DFT results

Within HSE06@PBE, rhombohedral Ba3TaNbO8 in R3m is found to have a calculated band gap of 6.14 eV. Within PBE, the (010) surface of Ga2Al2P3As in Cm (5.9 Å film) is found to have an electron affinity of 4.53 eV. Within PBE, monoclinic TaNbAsP in Cm is found to have a lattice constant a of 12.07 Å, a lattice constant b of 3.404 Å, a lattice constant c of 6.812 Å and a β of the conventional cell of 106.2 °. tetragonal GdPd2P2 (100) in I4/mmm (slab thickness = 8.2 Å) was studied in PBE, where its work function equals 3.98 eV. A neutral silicon-on-iron antisite (next to 6 Fe, 1 Ge and 6 Si) in rhombohedral Fe4Si3Ge in R3 (vs. pure elements, 32 atoms/cell) was studied in MACE-MPA-0+D3(BJ) (machine-learned potential), where its formation energy equals 1.14 eV. Cd2SSe in P3m1 was studied in HSE06, where its calculated widest gap near the Fermi level equals 1.846 eV and its calculated gap between filled and empty levels equals 1.846 eV. hcp lutetium (0001) (slab thickness = 10.9 Å) was studied in PBE, where its density of states within about 0.2 eV of the Fermi level equals 2.342 states/eV per atom. Within PBEsol, Ga4AlB3N8 in Pmm2 is found to have a calculated widest gap near the Fermi level of 2.713 eV and a calculated gap between filled and empty levels of 2.713 eV. Within PBEsol, rhombohedral Sr2LaRuO6 in R-3 (remark: doubtful: the gap is so narrow that the bands may be inverted) is found to have a hole mass (harmonic mean over directions) of 3.456 m_e. K2NiF4-type barium orthoplumbate (001) (slab thickness = 13.4 Å) was studied in HSE06@PBE, where its electron affinity equals 2.61 eV. Experiment gives Mg2Si (Fm-3m) a volume of 21.34 Å³/atom (diffraction). Mg2Si in Fm-3m was studied in PET-OMat-S (machine-learned potential), where its volume equals 21.5 Å³/atom. A neutral yttrium-on-lanthanum antisite in rhombohedral LaYAl2O6 in R32 (40-atom simulation cell) was studied in PW91, where its calculated widest gap near the Fermi level equals 4.658 eV and its calculated gap between filled and empty levels equals 4.658 eV.